Simulation summary

Crystal & Space group & System & experiment & Theory & Remark & Result \\
\hline
Li8CeO6 & R-3 & - & - & HSE06 & - & calculated smallest direct gap 4.671 eV \\
InI$_{3}$ & - & isolated sheet & - & PBEsol & without LO-TO splitting & highest Γ-point phonon frequency 175 1/cm \\
rhombohedral ZrVC$_{2}$ & R$\bar{3}$m, #166 & - & - & SCAN & doubtful: it includes the strain energy of another functional's geometry & formation energy per atom -0.68 eV per atom \\
tetragonal Ta$_{3}$Si$_{5}$C$_{8}$ & P$\bar{4}$, #81 & - & - & PET-OMAD-S (machine-learned potential) & - & lowest Γ-point phonon frequency excluding acoustic modes (imaginary reported as negative) 119.3 1/cm \\
TiSiC2 & P63mc & - & - & PBE & - & mass density 3.495 g cm⁻³; ⟨d$_{NN}$⟩ 1.943 angstrom; a-axis length 3.197 angstrom; unit-cell edge length c 10.73 angstrom; mean distance d$_{avg}$ of the 4 nearest atoms from the Ti site 2.027 angstrom \\
Td-WTe$_{2}$ & - & [010], [100] shear strain component = +2.25% & WTe2 (Pmn21): band gap 0.07 eV (nanostructure, 1 layer, micro-focus laser ARPES at 30-40 K) & vdW-DF-cx & - & calculated band gap E$_{g}$ 0.00 eV \\
hexagonal GaN & P$\bar{6}$m2, #187 & - & GaN (P63mc): volume 11.52 Å³/atom (diffraction) & PBE+D3 & - & cell volume per atom 10.3 Å3/atom \\
hexagonal MoAsBr & P$\bar{6}$m2, #187 & - & - & rev-vdW-DF2 & - & cell volume per atom 19.9 Å3/atom \\
tetragonal Cr$_{2}$As & P4/nmm, #129 & -1% (001) biaxial strain & - & LDA & - & strain along the (001) plane normal 0.616 % \\
monoclinic Ni$_{4}$Si$_{3}$Ge & Pm, #6 & -2.25% (010) biaxial strain & - & PBE & - & distance from Si to its farthest first-shell neighbor 2.756 angstrom; strain along the (010) plane normal 3.010 % \\
tetragonal B$_{2}$NAs & P$\bar{4}$m2, #115 & +0.5% (110) biaxial strain & - & GFN1-xTB (tight binding) & - & energy relative to the unstrained structure 0.655 meV per atom; mean in-plane stress σ$_{∥}$ (positive = tensile) 2.176 GPa \\
hexagonal Mn$_{4}$HgPb & P$\bar{6}$m2, #187 & +1.2% (10$\bar{1}$0) biaxial strain & - & LDA & - & total magnetic moment per atom 0.04 μ_B/atom \\
cubic BaTiO$_{3}$ & Pm$\bar{3}$m, #221 & - & BaTiO3 (phase not stated): electron mass 10 m_e (smallest effective mass, slightly oxygen-deficient) & PBE & - & conduction-band effective mass 0.61 mₑ \\
tetragonal FeGa$_{3}$ & P4$_{2}$/mnm, #136 & +2% (001) biaxial strain & - & r2SCAN & doubtful & conduction-band effective mass 1.11 mₑ \\
ScBN2 & R3m & - & - & rev-vdW-DF2 & - & mass density 3.491 g cm⁻³; ⟨d$_{NN}$⟩ 1.706 angstrom; a-axis length 2.995 angstrom; unit-cell edge length c 15.39 angstrom; mean distance d$_{avg}$ of the 3 nearest atoms from the Sc site 1.987 angstrom \\
tetragonal FeCoO$_{2}$ & P4/mmm, #123 & - & - & PBEsol & not the ground state & near-Fermi-level density of states (DOS, window half-width ≈ 0.2 eV) 0.915 states/eV per atom; mean Fermi speed 1.427 10⁵ m/s; spin polarization near the Fermi level -74.38 %; maximum local spin moment 3.697 μB \\